Computed values

Compound	Symmetry	Case	measured	Functional	Remark	Result
AlB₃N₂As₂	P3m1, No. 156	-	-	SCAN	doubtful: it includes the strain energy of another functional's geometry	E_form 0.17 eV per atom
InSbSe₃	-	two-dimensional structure	-	DFT (PBEsol)	-	computed E_gap 0.66 eV
VCr₂N₃	P-6m2, No. 187	-	-	SevenNet-0 (machine-learned potential)	-	lowest q = 0 optical phonon frequency ν_opt (minus sign if imaginary) 135.8 cm⁻¹
RuWC₂	P3m1, No. 156	-	-	r2SCAN meta-GGA	doubtful	Fermi-level density of states 0.311 states/eV per atom
RbKHo₂S₄	C2/m, No. 12	-	-	HSE06 hybrid DFT	-	total magnetic moment per atom 1.00 μ_B/atom
EuTiO3	Pm-3m	-	-	DFT (PBE)	-	largest atomic spin magnetic moment 6.868 Bohr magnetons
Hf2VWSi4	Pmmm	-	-	DFT (PBEsol)	-	N(E) within ~0.2 eV of EF 0.723 states/eV per atom
AlB₂N₂P	Cm, No. 8	-0.5% [001] uniaxial strain	-	DFT-LDA	-	cell volume per atom 11.9 Å^3/atom
Bi2FeAlO6	P4/mmm	-	-	DFT (PBEsol)	-	cell volume per atom 10.7 Å^3/atom
wurtzite ZnS	-	-	volume 19.81 Å³/atom (diffraction)	SevenNet-0 (machine-learned potential)	-	cell volume per atom 20.3 Å^3/atom
Sb₃Ga₂P₅	R3m, No. 160	-	-	PET-OMat-S (machine-learned potential)	doubtful: it relaxed to a cell whose proportions differ from the given one's by over 8%; without LO-TO splitting	highest Γ-point phonon frequency 370 cm⁻¹
SnGeSi2O8	C2	+1.6% uniaxial strain along [100]	-	GW (G₀W₀@PBE)	-	computed E_gap 6.29 eV